Simulation summary

DFT-PBEsol predicts that the Ir-Cu-Ni compound Ir4CuNi3 (space group P-1) has a density of states within about 0.4 eV of the Fermi level of 1.273 states/eV per atom and an energy relative to the Fmm2 order of -1.498 meV/atom.
DFT-PBEsol gives the cerium iridium cobalt silicide CeIrCoSi2 (space group F222) (remark: doubtful) a density of states within about 0.4 eV of the Fermi level of 1.608 states/eV per atom.
HISS+SOC gives BaSrZrTaO6 (space group P4/nmm) a density of states within about 0.4 eV of the Fermi level of 0.177 states/eV per atom.
DFT-r2SCAN predicts that the Fe-Mn compound Fe2Mn (space group C2/m) ([010] axis strained uniaxially by +3%) has a density of states within about 0.4 eV of the Fermi level of 0.912 states/eV per atom and a largest spin moment on one atom of 2.329 μB.
DFT-r2SCAN gives CoNiSi (space group Pnma) (at 5 GPa) a density of states within about 0.4 eV of the Fermi level of 0.750 states/eV per atom.
rMS-RPBEl predicts that the Cu-Al-In compound Cu10AlIn (space group P-62m) (biaxial ε_∥ = +2%, (0001) plane) has a density of states within about 0.4 eV of the Fermi level of 0.289 states/eV per atom.
r²SCAN+D3(BJ) gives SbSe2 (space group Pa-3) a density of states within about 0.4 eV of the Fermi level of 0.807 states/eV per atom and an energy relative to the C2/m structure of 231.5 meV/atom.
DFT-PBEsol gives Ca6SiGe5 (space group C2) a density of states within about 0.4 eV of the Fermi level of 0.439 states/eV per atom.
DFT-r2SCAN predicts that the V-Ag compound VAg5 (space group P2/m) has a density of states within about 0.4 eV of the Fermi level of 0.461 states/eV per atom and a largest spin moment on one atom of 2.759 μB.
LAK gives the Ni-Ag-In compound Ni3AgIn4 (space group Im-3m) (remark: doubtful) a density of states within about 0.4 eV of the Fermi level of 0.425 states/eV per atom.
DFT-HSE06 gives the barium calcium silicide BaCaSi4 (space group P6/mmm) a density of states within about 0.4 eV of the Fermi level of 0.413 states/eV per atom.
DFT (LDA) predicts that the vanadium silicide VSi2 (space group Pnma) has a density of states within about 0.4 eV of the Fermi level of 0.649 states/eV per atom.
DFT-PBEsol predicts that the ruthenium germanide RuGe2 (space group I4/mcm) has a density of states within about 0.4 eV of the Fermi level of 0.533 states/eV per atom, a shear modulus (Hill average) of 82.04 GPa, a Young's modulus (Hill average) of 212.4 GPa, an elastic constant C11 of 292.5 GPa, an elastic constant C12 of 113.4 GPa and an elastic constant C13 of 108.2 GPa.
DFT-PBEsol gives the barium yttrium gold oxide Ba2YAuO6 (space group P4/mmm) (33% unlike-species pairs, P4/mmm ordering) a density of states within about 0.4 eV of the Fermi level of 0.734 states/eV per atom and an energy relative to the Fm-3m order of 172.4 meV/atom.
EV93 gives SrRuCoO6 (space group P-31m) a density of states within about 0.4 eV of the Fermi level of 0.545 states/eV per atom, a spin polarisation near the Fermi level of -35.57 % and a largest spin moment on one atom of 1.123 μB.
DFT (LDA) gives ZrMo3S7Te (space group P3m1) a density of states within about 0.4 eV of the Fermi level of 0.178 states/eV per atom.
DFT-PBEsol predicts that the Mg-Hf-Ti-Ni compound MgHf4TiNi6 (space group Imm2) (biaxial ε_∥ = +1%, (001) plane) has a density of states within about 0.4 eV of the Fermi level of 0.793 states/eV per atom, an energy relative to the unstrained cell of 1.697 meV/atom and a mean in-plane stress, positive in tension of 1.926 GPa.
DFT-r2SCAN gives ZrNbCAs (space group P-3m1) (+2.4% biaxial strain in the (10-10) plane) a density of states within about 0.4 eV of the Fermi level of 0.371 states/eV per atom, an energy relative to the unstrained cell of 18.65 meV/atom and a mean in-plane stress, positive in tension of 7.605 GPa.
rVV10 predicts that C12H8AgN5S3 (space group C2) (remark: doubtful: it relaxed to a cell whose proportions differ from the given one's by over 8%) has a density of states within about 0.4 eV of the Fermi level of 0.084 states/eV per atom.
DFT-PBEsol predicts that the Ta-W-Mo compound Ta2W9Mo (space group P-3m1) has a density of states within about 0.4 eV of the Fermi level of 0.394 states/eV per atom.
vdW-DF2 predicts that the Ni-Co-Cu-In compound Ni2CoCuIn8 (space group P422) (constrained to the Ni2AgCuIn8 lattice) has a density of states within about 0.4 eV of the Fermi level of 0.780 states/eV per atom.
LAK gives CoPd2NiSi4 (space group Pm) (-3% biaxial strain in the (001) plane, other dimensions held) a density of states within about 0.4 eV of the Fermi level of 0.247 states/eV per atom.
HSE12s gives Mo2CrRuN4 (space group P-3m1) (P-3m1 order with 9% unlike pairs) a density of states within about 0.4 eV of the Fermi level of 0.495 states/eV per atom.
DFT-PBEsol gives the barium zirconium selenide Ba4Zr3Se10 (space group I4/mmm) (constrained to the Ba4Zr3S10 lattice) a density of states within about 0.4 eV of the Fermi level of 0.159 states/eV per atom.
MS-PBEl gives MgCu5S5Se (space group P3m1) a density of states within about 0.4 eV of the Fermi level of 0.687 states/eV per atom.
DFT-r2SCAN predicts that the hafnium titanium vanadium oxide Hf2TiVO8 (space group Pmm2) (+1.6% axial strain along [010] at fixed cross-section) has a density of states within about 0.4 eV of the Fermi level of 0.130 states/eV per atom, a spin polarisation near the Fermi level of 99.48 %, a largest spin moment on one atom of 1.040 μB, an energy relative to the unstrained cell of 3.111 meV/atom and a uniaxial stress, positive in tension of 5.346 GPa.
OFR2 gives the Sr-Ni-Mg-Zn compound Sr2Ni4Mg3Zn3 (space group Cmmm) a density of states within about 0.4 eV of the Fermi level of 0.495 states/eV per atom.
BEEF-vdW gives the aluminum gallium tin selenide AlGa3Sn4Se4 (space group Pm) a density of states within about 0.4 eV of the Fermi level of 0.228 states/eV per atom.
DFT-r2SCAN gives the Cr-Au compound CrAu4 (space group C2/m) a density of states within about 0.4 eV of the Fermi level of 0.355 states/eV per atom and a largest spin moment on one atom of 3.512 μB. As measured, CrAu4 (Au4X structure, I4/m) has an ordered moment of 3.2 μB (for Cr, literature magnetic measurement).
r²SCAN+rVV10 gives La4Ni6Au2SiGe7 (space group I-42m) (biaxial ε_∥ = -1%, (001) plane) a density of states within about 0.4 eV of the Fermi level of 0.518 states/eV per atom, an energy relative to the unstrained cell of 1.862 meV/atom and a mean in-plane stress, positive in tension of -1.596 GPa.
DFT (LDA) predicts that Ti12CO3N2 (space group Cmm2) (under 10 GPa) has a density of states within about 0.4 eV of the Fermi level of 0.534 states/eV per atom.
optPBE-vdW predicts that W2Rh2CoAl5 (space group P1) (P1 order) has a density of states within about 0.4 eV of the Fermi level of 0.457 states/eV per atom.